DFT results

With DFT (r2SCAN), we obtain for BaCoGa$_{2}$ [Cmcm] a maximum local spin magnetic moment μ$_{spin}$ within a sphere of 1.56 Bohr magnetons.
Calculations on CsTlCo$_{2}$Br$_{8}$ [P-1] with r²SCAN+U+rVV10 yield a maximum local spin magnetic moment μ$_{spin}$ within a sphere of 2.78 Bohr magnetons.
With DFT (r2SCAN), we obtain for La2MnRh3Ge4 [P-4m2] a maximum local spin magnetic moment μ$_{spin}$ within a sphere of 3.61 Bohr magnetons.
In experiments on FeMo2S4 (Cc), the ordered moment is 3.16 μB (for Fe, at a low temperature, by neutron diffraction, on a powder). With DFT (r2SCAN), we obtain for FeMo2S4 [C2/c] a maximum local spin magnetic moment μ$_{spin}$ within a sphere of 3.18 Bohr magnetons and an energy by which the best altermagnetic configuration is favored over the best non-altermagnetic one of -2.2 meV per magnetic atom.
Calculations on MgCrRh$_{2}$ [Fm-3m] with DFT (r2SCAN) yield a maximum local spin magnetic moment μ$_{spin}$ within a sphere of 2.76 Bohr magnetons.
Calculations on La$_{2}$MnScS$_{6}$ [P2$_{1}$/c] with DFT (r2SCAN) yield a maximum local spin magnetic moment μ$_{spin}$ within a sphere of 3.65 Bohr magnetons and an energy by which the best altermagnetic configuration is favored over the best non-altermagnetic one of -2.6 meV per magnetic atom.
With r²SCAN+U, we obtain for FeTiWO$_{6}$ [P4$_{2}$nm] a maximum local spin magnetic moment μ$_{spin}$ within a sphere of 3.47 Bohr magnetons and an energy by which the best altermagnetic configuration is favored over the best non-altermagnetic one of -4.2 meV per magnetic atom.
Calculations on FeCr$_{2}$O$_{8}$(NO$_{2}$) [C2/m] with r²SCAN+U+rVV10 yield a maximum local spin magnetic moment μ$_{spin}$ within a sphere of 3.99 Bohr magnetons.